Computed values

paraelectric RbH2PO4 (space group I-42d) was studied in MACE-MPA-0 (machine-learned potential), where its ΔEf equals -2.01 eV atom⁻¹. As measured, it has a formation enthalpy of -1569.7 kJ/mol, or -2.0336 eV/atom (298 K). HfBaSi3O9 (space group P-6c2) was studied in r2SCAN meta-GGA, where its ΔEf equals -3.37 eV atom⁻¹. Within GGA-PBEsol, Nb4IrCu3 (space group P4/mmm) is found to have a ΔEf of -0.09 eV atom⁻¹. Within GGA-PBE, V2TaSi3C6 (space group P3m1) (remark: doubtful: it includes the strain energy of another functional's geometry) is found to have a ΔEf of -0.02 eV atom⁻¹. SnCdO3 (space group R32) was studied in SevenNet-l3i5 (machine-learned potential), where its ΔEf equals -1.39 eV atom⁻¹. Within SevenNet-l3i5 (machine-learned potential), MnCoNiAl (space group P4mm) is found to have a ΔEf of -0.35 eV atom⁻¹. ZrTiO4 (space group P4/nbm) was studied in GGA-PBE, where its ΔEf equals -3.22 eV atom⁻¹. Measurements on ZrTiO4 (Pbcn) find a formation enthalpy of -2024.1 kJ/mol, or -3.4964 eV/atom (298 K). TiHf3O8 (space group Cmmm) was studied in SCAN (remark: doubtful: it includes the strain energy of another functional's geometry), where its ΔEf equals -3.65 eV atom⁻¹. Within r2SCAN meta-GGA, GeHf3C3Sn (space group P3m1) (remark: doubtful: it includes the strain energy of another functional's geometry) is found to have a ΔEf of 0.01 eV atom⁻¹. Within DFT-LDA, HfSiO4 (space group P-4m2) (remark: doubtful: it includes the strain energy of another functional's geometry) is found to have a ΔEf of -3.05 eV atom⁻¹. In experiments on HfSiO4 (I41/amd), the formation enthalpy is -2050 kJ/mol, or -3.542 eV/atom (powder, 298 K, drop solution calorimetry). Cu3GeO4 (space group Cm) was studied in MACE-MPA-0 (machine-learned potential) (remark: doubtful: it includes the strain energy of another functional's geometry), where its ΔEf equals -0.68 eV atom⁻¹. Sn2GeSiO8 (space group Pm) was studied in SevenNet-0+D3(BJ) (machine-learned potential), where its ΔEf equals -1.94 eV atom⁻¹. CdGePCl (space group P3m1) was studied in DFT-LDA, where its ΔEf equals -0.06 eV atom⁻¹. Within SevenNet-0 (machine-learned potential), Cd3Zn5S5Se3 (space group Cm) is found to have a ΔEf of -0.70 eV atom⁻¹. Si6Ge5C (space group Cm) was studied in LAK (remark: doubtful: it includes the strain energy of another functional's geometry), where its ΔEf equals 0.17 eV atom⁻¹. A 2D sheet of SnSe was studied in GGA-PBEsol, where its ΔEf equals -0.35 eV atom⁻¹. CoPtGeSi (space group Pmn21) was studied in r2SCAN meta-GGA (remark: doubtful: it includes the strain energy of another functional's geometry), where its ΔEf equals -0.43 eV atom⁻¹. Within r²SCAN+rVV10, Ti3VSi4 (space group Pm) (remark: doubtful: it includes the strain energy of another functional's geometry) is found to have a ΔEf of -0.71 eV atom⁻¹. Bi2W3Zr3 (space group R32) was studied in optB86b-vdW (remark: doubtful: it includes the strain energy of another functional's geometry), where its ΔEf equals 0.26 eV atom⁻¹. Within rSCAN, WO3 (space group Pm-3m) (remark: doubtful: it includes the strain energy of another functional's geometry) is found to have a ΔEf of -2.25 eV atom⁻¹. Measurements on it find a formation enthalpy of -843 kJ/mol (ReO3 type). Within LAK, Ru6NbTa (space group P4/mmm) (remark: doubtful: it includes the strain energy of another functional's geometry) is found to have a ΔEf of -0.07 eV atom⁻¹. Mo2Hf4CN5 (space group P-3m1) was studied in r2SCAN meta-GGA, where its ΔEf equals -1.17 eV atom⁻¹. Within MACE-MPA-0 (machine-learned potential), ZnMn2CdS4 (space group Pm) (remark: not the ground state) is found to have a ΔEf of -0.64 eV atom⁻¹. HfAl2MgO6 (space group Imm2) was studied in GGA-PBEsol, where its ΔEf equals -3.12 eV atom⁻¹. Ni3CoGe2Si2 (space group Pm) was studied in PET-OMat-S (machine-learned potential), where its ΔEf equals -0.37 eV atom⁻¹. Within r2SCAN meta-GGA, InYN2 (space group Imm2) (remark: doubtful: it includes the strain energy of another functional's geometry) is found to have a ΔEf of -0.93 eV atom⁻¹. Mn6Ca2AsP4 (space group I4mm) was studied in GGA-PBE, where its ΔEf equals -0.59 eV atom⁻¹. Al2NBr (space group P-6m2) was studied in PET-MAD-S 1.6 (machine-learned potential) (remark: doubtful: it includes the strain energy of another functional's geometry), where its ΔEf equals -0.59 eV atom⁻¹. Rb2S (space group Pnma) was studied in PET-OMAD-S (machine-learned potential), where its ΔEf equals -1.02 eV atom⁻¹. Experiment gives Rb2S (Fm-3m) a formation enthalpy of -83.2 kcal/mol (298 K). Within GGA-PBE, OsCaO3 (space group I4/mcm) is found to have a ΔEf of -1.69 eV atom⁻¹. Au3Cu5Sn8 (space group P-3m1) was studied in GGA-PBEsol, where its ΔEf equals -0.14 eV atom⁻¹. Sr2HfSnO6 (space group P4/mbm) was studied in r2SCAN meta-GGA, where its ΔEf equals -3.13 eV atom⁻¹.